First-principles data

In the lab, TaIr (Pmma) shows a volume of 15.47 Å³/atom (diffraction).
Task: estimate the vdW-DF3-opt1 result for TaIr in Pm3̄m, No. 221.
Answer: volume 16.2 Å³ per atom

Q: What does DFT-r2SCAN give for C₆H₆BIO₂ in P1̄, No. 2 (at 1.5 GPa)?
A: The hole eff. mass (directional harmonic avg.) is 2.717 m_0.

Q: What does LAK give for TiCoSi in P6̄2m, No. 189?
A: The density of states within about 0.2 eV of the Fermi energy is 0.626 states/eV per atom.

Task: estimate the PET-OMAD-S (machine-learned potential) result for gallium antimonide in Pa3̄, No. 205.
Answer: volume 26.0 Å³ per atom

Q: What does DFT-PBEsol give for ZrAuGa in P6̄m2, No. 187?
A: The density of states within about 0.4 eV of the Fermi energy is 0.412 states/eV per atom, the modulus of rigidity (Hill average) is 65.56 GPa, the Hill-averaged Young's modulus is 170.3 GPa, the C11 is 254.0 GPa, the C12 is 128.8 GPa and the C13 is 100.3 GPa.

Q: What does DFT-r2SCAN give for Hf₂Zr₂O in P4/mmm, No. 123 (remark: doubtful: two programs disagree under PBEsol)?
A: The c lattice constant is 4.423 Å.

Q: What does DFT-r2SCAN give for TiRh₄Al₅ in P4/mmm, No. 123 (-1.5% biaxial strain in the (001) plane)?
A: The density of states within about 0.2 eV of the Fermi energy is 0.309 states/eV per atom, the energy difference ΔE with respect to the unstrained lattice is 5.200 meV/atom and the direction-averaged in-plane stress σ_ip (positive for tension) is -3.973 GPa.

Task: estimate the DFT-PBEsol result for Nb₂V₂Cr₆CoNi in P2/m, No. 10.
Answer: volume 12.5 Å³ per atom

Q: What does DFT-r2SCAN give for YGa₃ in Pm3̄m, No. 221?
A: The lattice parameter a is 4.245 Å, the crystal density is 6.471 g/cc, the mean nearest-neighbor separation is 3.002 Å, the d_min(Ga–first shell) is 3.002 Å and the maximum distance from Ga to its first-shell neighbors is 3.002 Å.

Task: estimate the evGW0@r2SCAN result for SnZnSSe in P3m1, No. 156 (+3% biaxial strain in the (0001) plane, other dimensions held).
Answer: calculated min. direct gap 1.600 eV

Task: estimate the vdW-DF-cx result for Cd₂ZnSSe₂ in Cmc2₁, No. 36 (-2.4% uniaxial strain along [100]).
Answer: hole eff. mass (directional harmonic avg.) 0.251 m_0

Q: What does DFT-r2SCAN give for Sn₂Si₄C₃Ge₃ in Pmm2, No. 25 (+2% biaxial strain in the (010) plane)?
A: The energy difference ΔE with respect to the unstrained lattice is 8.958 meV/atom and the direction-averaged in-plane stress σ_ip (positive for tension) is 4.235 GPa.

Task: estimate the DFT-PBEsol result for Cs₂NaLi₂Br₅ in P1, No. 1 (+3% uniaxial strain along [100]).
Answer: volume 33.0 Å³ per atom

Q: What does DFT-HSE06 give for Ag₃GaTe₄ in I4̄2m, No. 121?
A: The volume is 31.0 Å³ per atom.

As measured, C16H8N2 (P-1) at ambient pressure has a volume of 10.40 Å³/atom (293 K, diffraction).
Q: What does PET-OMat-S+D3(BJ) (machine-learned potential) give for C₁₆H₈N₂ in P1̄, No. 2 (at 3 GPa)?
A: The volume is 8.8 Å³ per atom.

Q: What does HSE06+D3 give for monochlorosilane in Cmc2₁, No. 36?
A: The calculated E_g is 6.86 eV.